Simulation summary

* wurtzite AgI: DFT-LDA polycrystalline shear modulus G 7.12 GPa, E (polycrystalline average) 20.2 GPa, polycrystalline Poisson's ratio ν 0.418, c11 50.8 GPa, c12 37.1 GPa, c13 34.1 GPa; vs experiment: shear modulus = 4.4 GPa (β), Young's modulus = 12 GPa (β), Poisson's ratio = 0.4 (β), C11 = 29.3 GPa (295 K), C12 = 21.3 GPa (β, single crystal, 298 K, constant electric field), C13 = 19.6 GPa (wurtzite, 298 K)